First-principles data

- monoclinic Y₃AsS₃ [#8], using the In₃AsS₃ cell parameters: sX-LDA calculated lowest direct band-gap energy E_dir 1.931 eV, median photon energy hν for optical transitions 5.193 eV
- monoclinic C₃₈H₂₂ [#14], under 0.5 GPa: HSE06+D3(BJ) calculated lowest direct band-gap energy E_dir 1.970 eV, hole effective mass (harmonic mean over directions) 3.091 m_0
- chalcopyrite silver aluminum disulfide [#122], (100) biaxial strain, ε = +2%: DFT-HSE06 calculated lowest direct band-gap energy E_dir 3.130 eV, E(ε) − E(0) 3.703 meV/atom, mean in-plane stress σ_∥ (positive = tensile) 1.399 GPa; vs measured: unstrained AgAlS2 (I-42d): band gap 3.13 eV (single crystal, room-temperature gap)
- monoclinic aluminum orthoniobate (AlNbO₄) [#13]: DFT-HSE06 calculated lowest direct band-gap energy E_dir 4.905 eV
- rhombohedral ordered GeS₀.₂Se₀.₆Te₀.₂ [#160], under 4 GPa: GAM (remark: doubtful: the gap is so narrow that the bands may be crossed or inverted) calculated lowest direct band-gap energy E_dir 0.149 eV
- rhombohedral ordered Hg₀.₂₅Cd₀.₇₅Se [#160]: LMBJ calculated lowest direct band-gap energy E_dir 1.151 eV
- monoclinic LiYBaSe₃ [#11]: DFT-HSE06 calculated lowest direct band-gap energy E_dir 2.304 eV
- monoclinic C₁₃H₁₀N₄Te₅ [#5]: r²SCAN+D3(BJ) calculated lowest direct band-gap energy E_dir 1.498 eV